First-principles data

Formula	Space group	Case	experimental value	Functional	Remark	Result
V2Ag4GaSi	R-3m	-	-	LDA	doubtful: it includes the strain energy of another functional's geometry	heat of formation 0.36 eV atom⁻¹
Ge3SSeTe	P3m1	-	-	LDA	-	heat of formation -0.19 eV atom⁻¹
Hf2TiTe6	P-3m1	-	-	rev-vdW-DF2	-	DOS within ~0.2 eV of EF 0.391 states/eV per atom
SrHg2As2	P-3m1	-	-	PET-OMAD-S (machine-learned potential)	-	heat of formation -0.45 eV atom⁻¹
ordered In0.25Ga0.75As0.75Sb0.25	Amm2	-	-	PBEsol	-	incompressibility 59 GPa
cubic perovskite PbSnO3	-	keeping the BaSnO3 lattice	unstrained PbSnO3 (Fd-3m): band gap 2.8 eV (powder, UV-vis diffuse reflectance)	PBE0@PBE	-	calculated band gap Eg 3.29 eV
cubic SrTiO3	Pm-3m	+0.5% uniaxial strain along [111]	-	rigid-ion Morse (force field)	-	softest optical mode frequency at q = 0 (negative if unstable) 165.2 1/cm
AlB2-type TiB2	P6/mmm	-1% biaxial strain in the (11-20) plane	-	SevenNet-0 (machine-learned potential)	without LO-TO splitting	highest-frequency Γ mode without LO–TO splitting 835 1/cm
Ge2ZrSnO6	R3m	+2% biaxial strain in the (10-10) plane	-	LAK	-	me* 0.77 m₀
TmEu2Pt2Ga9	Immm	-	-	PBE+U	-	mean atomic volume 19.8 A^3/atom
wurtzite HgTe	P63mc	-	HgTe (F-43m): volume 33.85 Å³/atom (diffraction)	PBEsol	-	mean atomic volume 34.6 A^3/atom
Ti2NbN3	P-3m1	(0001) plane strained biaxially by +2.4%, remaining dimensions unchanged	-	PBE	-	DOS within ~0.2 eV of EF 0.510 states/eV per atom; average in-plane stress (tensile positive) 13.71 GPa
VS2	-	free-standing 2D crystal	-	r²SCAN	doubtful: a missing or small moment may come from starting with too little spin, or none	work function 5.60 eV
ordered Al0.75In0.25As	P-43m	+1% [110] uniaxial strain, lateral dimensions fixed	-	r²SCAN	-	calculated band gap Eg 1.79 eV
alpha-cristobalite SiO2	-	-	-	PBE	-	relative total energy (C2/c phase taken as zero) -1.40 meV per atom
ordered Ga0.5Al0.5Sb	P3m1	biaxial ε∥ = -3%, (11-20) plane	-	PET-OMat-S (machine-learned potential)	without LO-TO splitting	highest-frequency Γ mode without LO–TO splitting 322 1/cm